Crystal & Space group & Case & Theory & Result & experiment \\
\hline
CaOF & C2/m & - & HSE06 & calculated electronic band gap 5.84 eV & - \\
TaS2 & R-3m & 2 GPa & MGGAC & average DOS within approximately ±0.2 eV of the Fermi level 0.478 states/eV per atom; average band velocity magnitude at EF 5.525 10⁵ m/s & - \\
NaAgC2N2 & R-3m & - & LDA & mean atomic volume 15.4 Å³ per atom & NaAgC2N2 (C2/c): volume = 17.61 Å³/atom (diffraction) \\
InN & P42/mnm & -1% biaxial strain in the (001) plane & PBEsol & elastic strain energy 1.851 meV/atom; ⟨σ∥⟩ (tension positive) -1.588 GPa & - \\
Fe13Ga3 & Amm2 & 5 GPa & TASK & magnetic moment 2.18 μB/atom & - \\
KMgBiCl6 & P312 & 3 GPa & SevenNet-0 (machine-learned potential) & mean atomic volume 27.3 Å³ per atom & - \\
ScTaP2 & P4/mmm & - & PBEsol & enthalpy of formation -1.04 eV/atom & - \\
PbAl2O4 & P21/m & - & EV93 & calculated smallest direct gap 3.175 eV & - \\